At the SG4 level, Sr$_3$BiBr$_3$ (Pm$\bar{3}$m, No. 221) shows an electron band mass of 0.37 m_0.
At the AM05 level, Hf$_2$Ti$_2$CN$_3$ (Pmmm, No. 47) (lattice parameters set to Hf$_2$Zr$_2$CN$_3$ values) shows a calculated band-gap energy of 0.00 eV.
At the r²SCAN+rVV10 level, MgMnSi (P4/nmm, No. 129) shows a magnetic moment of 0.78 Bohr magnetons per atom.
According to r2SCAN, Sc$_3$InN$_4$ (I4/mmm, No. 139) (under 6 GPa) has a volumetric strain of -2.737 %.
At the HSE06+D3 level, osmium tetraoxide (I$\bar{4}$2m, No. 121) (under 2 GPa) shows an a of 4.368 angstrom, a c-axis length of 7.937 angstrom, a density of 5.576 g/cm3, an average nearest-neighbor distance of 1.700 angstrom, a distance from oxygen to the closest atom in its first coordination shell of 1.700 angstrom and a distance from O to its farthest first-shell neighbor of 1.700 angstrom. As measured, OsO4 (C2/c) at ambient pressure has a density of 4.91 g/cm³ (295 K).
According to LDA, tellurium (P4$_1$, No. 76) (remark: without LO-TO splitting) has a highest optical phonon frequency at Γ of 151 cm-1. In experiments on Te (P3121), the highest zone-centre phonon is 141.2 cm⁻¹ (powder, Raman).
According to HSE06, Ag$_2$AuCoO$_4$ (Pm, No. 6) has a magnetic moment of 0.00 Bohr magnetons per atom.
According to MS-B86bl, In$_3$Ga$_2$P$_4$Sb (Cm, No. 8) has a calculated lowest direct bandgap of 0.669 eV.
According to HSE06, VTiTaO$_6$ (P4$_2$nm, No. 102) (remark: doubtful: it includes the strain energy of another functional's geometry) has an enthalpy of formation of -3.01 eV atom⁻¹.
At the optB88-vdW level, Na$_3$LiH$_4$Se$_4$ (P1, No. 1) (remark: doubtful: it includes the strain energy of another functional's geometry) shows a ΔE$_{mix}$ vs. Cc LiHSe and Cc NaHSe of 5.756 meV atom⁻¹.
According to rVV10, ReSeTe (P3m1, No. 156) has a density of 9.357 g/cm3, an average nearest-neighbor distance of 2.633 angstrom, an a of 3.364 angstrom, a c-axis length of 7.111 angstrom and an avg. NN distance at the Re site (6 neighbors) of 2.681 angstrom.
According to MS-B86bl, SrTaIr (P4/nmm, No. 129) has an enthalpy of formation of -0.30 eV atom⁻¹.
At the PET-OMAD-S (machine-learned potential) level, BaHgO$_2$ (P6$_3$/mmc, No. 194) shows a Tr(κ$_L$)/3 at room temperature of 6.603 W m-1 K-1, a lattice thermal conductivity perpendicular to the c axis at room temperature of 5.398 W m-1 K-1, a κ$_L$ along the c axis at room temperature of 9.015 W m-1 K-1 and an average lattice thermal conductivity of the isotopically pure crystal at room temperature of 6.639 W m-1 K-1.
According to HSE06, RbY2CsS4 (P-6m2) has an enthalpy of formation of -2.07 eV atom⁻¹.
At the r²SCAN+D3(BJ)-ATM level, alpha-AlF3 (R-3c) shows an atomic volume of 10.6 Å^3/atom. Measurements on it find a volume of 10.92 Å³/atom (diffraction).
At the DD-r²SCANH level, hafnium(IV) silicate (P2$_1$/m, No. 11) shows a calculated lowest direct bandgap of 8.121 eV.
According to HSE06, Rb$_2$NaLiTe$_2$ (P$\bar{4}$m2, No. 115) has a calculated band-gap energy of 3.04 eV.
According to HSE06, Ga$_2$AlNAs$_2$ (P3m1, No. 156) (lattice parameters set to In$_2$AlNAs$_2$ values) (remark: without LO-TO splitting) has a highest optical phonon frequency at Γ of 530 cm-1.
According to HLE17, In$_2$GaAl$_2$P$_5$ (I$\bar{4}$m2, No. 119) ([110], [001] shear strain component = +1.5%) has a calculated lowest direct bandgap of 1.907 eV.
According to r²SCAN+D3(BJ)-ATM, AlGa3N3P (Cm) has an atomic volume of 13.1 Å^3/atom.
According to r2SCAN, Ga$_2$BP$_3$ (P3m1, No. 156) ((0001) in-plane biaxial strain of -0.75%) has a minimum optical phonon frequency ω$_{min}$ at the Γ point (imaginary modes negative) of 81.13 cm-1, a Tr(κ$_L$)/3 at room temperature of 34.58 W m-1 K-1, a lattice thermal conductivity perpendicular to the c axis at room temperature of 34.15 W m-1 K-1, a κ$_L$ along the c axis at room temperature of 35.46 W m-1 K-1 and an average lattice thermal conductivity of the isotopically pure crystal at room temperature of 36.63 W m-1 K-1.
At the PBEsol level, HfCrPt4 (Pmmm) (remark: not the ground state) shows an enthalpy of formation of -0.55 eV atom⁻¹.
According to AM05, Mo (Im-3m) (-3% uniaxial strain along [001]) has a ρ$_{0λ}$ within the basal plane of 5.754 10⁻¹⁶ Ω m², a ρλ product along [001] of 5.550 10⁻¹⁶ Ω m², an E(ε) − E(0) of 20.11 meV atom⁻¹ and an axial stress under uniaxial loading (tensile positive) of -13.50 GPa.
According to GFN1-xTB (tight binding), Ge$_2$Si$_2$C (R3m, No. 160) ((0001) in-plane biaxial strain of +2.4%) has a density of states within about 0.2 eV of the Fermi energy of 0.046 states/eV per atom, an E(ε) − E(0) of 11.29 meV atom⁻¹ and a mean in-plane stress (negative in compression) of 4.072 GPa.